Simulation summary

Task: estimate the optB88-vdW result for an ultrathin sheet of 1T-HfS2 (P-3m1) (2 layers).
Answer: VBM depth below vacuum 6.72 eV

Task: estimate the rVV10 result for an ultrathin sheet of Ge4NF4Cl (Cm) (1 layer) (remark: doubtful).
Answer: VBM depth below vacuum 5.32 eV

Task: estimate the LDA result for the (0001) face of beta-Si3N4 (P6_3/m) (5.9 Å film).
Answer: VBM depth below vacuum 6.44 eV

Task: estimate the PBEsol result for a slab cut parallel to the (001) plane of ZnP2 (about 14 Å thick, with As for the outermost P).
Answer: VBM depth below vacuum 4.78 eV

Q: What does AM05 give for the (010) face of ordered Ga0.75Al0.25As (Cm) (4.1 Å film)?
A: The VBM depth below vacuum is 5.22 eV.

Task: estimate the LDA result for the (100) face of Zr2O2STe (P2_1) (5.8 Å film).
Answer: VBM depth below vacuum 5.26 eV

Q: What does LDA give for an ultrathin sheet of ordered GeS0.5Se0.5 (P2_1/m) (3 layers)?
A: The VBM depth below vacuum is 4.94 eV.
As measured, GeS0.5Se0.5 (alloy, Pnma) has an ionisation energy of 5.6 eV (XPS).

Task: estimate the LDA result for the (010) face of Ge2BiSbTe5 (Cm) (6.1 Å film).
Answer: VBM depth below vacuum 4.84 eV

Q: What does revTPSS give for the (11-20) surface of Mg4CdS5 (R3m) (6.1 Å film)?
A: The VBM depth below vacuum is 6.07 eV.

Task: estimate the LDA result for an ultrathin sheet of NbSeSBr2 (P-1) (2 layers).
Answer: VBM depth below vacuum 5.23 eV

Task: estimate the PBE result for the (100) face of TaVO5 (Pmn2_1) (7.5 Å film).
Answer: VBM depth below vacuum 6.84 eV

Task: estimate the LDA result for the (010) face of baddeleyite-type HfO2 (10.3 Å film).
Answer: VBM depth below vacuum 3.86 eV

Task: estimate the r²SCAN result for the (110) face of orthorhombic tridymite (SiO2) (C222_1) (4.4 Å film).
Answer: VBM depth below vacuum 8.76 eV
In the lab, SiO2 (amorphous) shows an ionisation energy of 9.4 eV.

Task: estimate the RPBE result for the (11-20) face of BeGeAs2 (R3m) (3.8 Å film).
Answer: VBM depth below vacuum 5.24 eV

Q: What does PBE0@PBE give for the (110) face of ordered In0.5Al0.5N (I-42d) (5.0 Å film)?
A: The VBM depth below vacuum is 6.26 eV.

Q: What does PBE+D3(BJ) give for the (11-20) face of CuPt-ordered GaAs0.5Sb0.5 (8.3 Å film)?
A: The VBM depth below vacuum is 4.69 eV.